DFT results

| formula | space group | case | observed | method | remark | result |
|---|---|---|---|---|---|---|
| Cs2 F5 Nb1 O1 Rb1 | I4mm, no. 107 | ε_biax = +1% in the (100) plane | - | r²SCAN | - | length of lattice vector c 9.444 Å; density ρ 4.385 g cm⁻³; nearest-neighbor distance averaged over all atoms 2.313 Å; min. O–1NN distance 1.783 Å; distance from oxygen to the furthest atom in its first coordination sphere 1.783 Å; strain perpendicular to the (100) plane -0.970 % |
| KIn2TiCl6 (potassium indium titanium chloride) | R3, no. 146 | -1% uniaxial strain parallel to [1-100] | - | PBEsol | - | length of lattice vector c 18.06 Å; density ρ 3.051 g cm⁻³; nearest-neighbor distance averaged over all atoms 2.593 Å; min. In–1NN distance 3.047 Å; distance from indium to the furthest atom in its first coordination sphere 3.241 Å |
| In3Al3P5Sb | P3m1 | -1.5% biaxial strain in the (10-10) plane | - | r²SCAN | - | length of lattice vector c 19.93 Å; density ρ 4.071 g cm⁻³; nearest-neighbor distance averaged over all atoms 2.447 Å; min. Al–1NN distance 2.336 Å; distance from aluminum to the furthest atom in its first coordination sphere 2.622 Å; strain perpendicular to the (10-10) plane 1.143 % |
| Y5LiIn4 intermetallic | P4/mmm, no. 123 | +0.8% uniaxial strain parallel to [100] | - | r²SCAN | - | length of lattice vector c 19.58 Å; density ρ 5.754 g cm⁻³; nearest-neighbor distance averaged over all atoms 3.234 Å; min. In–1NN distance 3.205 Å; distance from indium to the furthest atom in its first coordination sphere 4.015 Å; average Poisson strain -0.291 % |
| gamma-molybdenum monocarbide | - | -1% uniaxial strain parallel to [1-100] | unstrained MoC (γ, hexagonal, P-6m2): c = 2.809 Å, density 8.7 g/cm³ | r²SCAN | - | length of lattice vector c 2.822 Å; density ρ 8.722 g cm⁻³; nearest-neighbor distance averaged over all atoms 2.185 Å; min. C–1NN distance 2.185 Å; distance from carbon to the furthest atom in its first coordination sphere 2.192 Å; average Poisson strain 0.210 % |
| HgAlSbS | R3m | - | - | r²SCAN | doubtful | length of lattice vector c 20.72 Å |
| β-uranium disilicide | P6/mmm, no. 191 | ε_biax = +2% in the (10-10) plane | unstrained USi2 (β, hexagonal, P6/mmm): a = 4.028, c = 3.852 Å (X-ray diffraction), density 9.25 g/cm³ (X-ray density) | PBEsol | - | length of lattice vector c 3.831 Å; density ρ 9.202 g cm⁻³; nearest-neighbor distance averaged over all atoms 2.514 Å; min. U–1NN distance 2.955 Å; distance from uranium to the furthest atom in its first coordination sphere 3.024 Å; strain perpendicular to the (10-10) plane -1.890 % |
| Ge1 Li2 Mg1 S4 | I-42m, no. 121 | - | - | PBEsol | doubtful | length of lattice vector c 11.03 Å |
| Cd6Rh2Pt intermetallic | P-3m1, no. 164 | - | - | r²SCAN | doubtful | length of lattice vector c 8.684 Å; mean distance between the Cd site and its first-shell neighbors 2.999 Å |
| C3 N3 Nb5 W1 | P3m1, no. 156 | ε_biax = -1.5% in the (10-10) plane | - | r²SCAN | - | length of lattice vector c 16.95 Å; density ρ 9.308 g cm⁻³; nearest-neighbor distance averaged over all atoms 2.191 Å; min. W–1NN distance 2.157 Å; distance from tungsten to the furthest atom in its first coordination sphere 2.215 Å; strain perpendicular to the (10-10) plane 0.974 % |
| Ba3In2O6 (barium indium oxide) | I4/mmm, no. 139 | -0.75% uniaxial strain parallel to [100] | unstrained Ba3In2O6 (I4/mmm): a = 4.192, c = 21.689 Å (diffraction) | r²SCAN | - | length of lattice vector c 21.68 Å; density ρ 6.401 g cm⁻³; nearest-neighbor distance averaged over all atoms 2.254 Å; min. Ba–1NN distance 2.562 Å; distance from barium to the furthest atom in its first coordination sphere 2.785 Å; average Poisson strain 0.308 % |
| Sc2Ti2Ir3 | R-3m | -1.5% uniaxial strain along [1-100] | - | PBEsol | - | length of lattice vector c 22.07 Å; density ρ 10.62 g cm⁻³; nearest-neighbor distance averaged over all atoms 2.624 Å; min. Ir–1NN distance 2.563 Å; distance from iridium to the furthest atom in its first coordination sphere 3.014 Å; average Poisson strain 0.525 % |